{"compound": "In₂Ga₃As₅", "space_group": "Imm2, no. 44", "system": "-1.6% (001) biaxial strain", "method": "r2SCAN", "volume [A^3/atom]": 24.5}
{"compound": "TiSi₂C₃", "space_group": "P3m1, no. 156", "system": "uniaxial [0001] strain of +3%", "method": "HSE06", "calculated direct gap Eg,dir [eV]": 1.848}
{"compound": "GaAlP₂", "space_group": "P3m1, no. 156", "system": "under an applied pressure of 1 GPa", "method": "PBE", "average electron effective mass [m0]": 0.30}
{"compound": "Pb2VO2F5", "space_group": "P-1", "method": "PBE+U", "a [angstrom]": 5.995, "b lattice parameter [angstrom]": 7.361, "lattice parameter c [angstrom]": 8.202, "experiment": "a = 5.668, b = 7.349, c = 8.315 Å (single crystal, 100 K, single-crystal X-ray diffraction, on the paper's own axes)"}
{"compound": "Ga", "space_group": "Cmce", "system": "-2.4% biaxial strain in the (001) plane", "method": "PBEsol", "volume [A^3/atom]": 18.8, "experiment": "unstrained Ga (Cmce): volume 19.47 Å³/atom (diffraction)"}
{"compound": "L11 PtPd", "method": "MS2", "near-Fermi-level density of states (DOS, window half-width ≈ 0.2 eV) [states/eV per atom]": 1.673, "average electron speed at the Fermi level [10⁵ m/s]": 3.672}
{"compound": "NbSSe", "system": "sheet, +2% in-plane biaxial strain", "method": "PBEsol", "near-Fermi-level density of states (DOS, window half-width ≈ 0.2 eV) [states/eV per atom]": 0.936, "energy difference ΔE with respect to the unstrained lattice [meV per atom]": 10.05, "average in-plane stress (tensile positive) [N/m]": 2.545}
{"compound": "h-BN", "space_group": "P6₃/mmc, no. 194", "system": "uniaxial [11̄00] strain of +1%", "method": "GFN1-xTB (tight binding)", "volume [A^3/atom]": 9.3, "experiment": "unstrained BN (P63/mmc): volume 9.04 Å³/atom (diffraction)"}